DFT results

| compound | space group | system | method | remark | result | measured |
|---|---|---|---|---|---|---|
| Si6Ge5C | Cm | neutral V(Si) defect (site 3 of 4), 36-atom simulation cell, with respect to the elemental phases | TPSS | doubtful: it includes the strain energy of another functional's geometry | defect formation energy 1.3 eV | - |
| MoW3 | P21/m | - | PBEsol | - | closest atom–atom distance 2.725 angstrom | - |
| hexagonal FeGe | P6/mmm | (10-10) surface, 15.6 Å film | PBEsol | - | calculated energy gap 0.0 eV | bulk FeGe (hexagonal kagome (CoSn type), P6/mmm): band gap 0 eV (metallic, no gap) |
| LiH | Fm-3m | (110) surface, 14.1 Å film | PBEsol | - | conduction band minimum below the vacuum level 1.5 eV | - |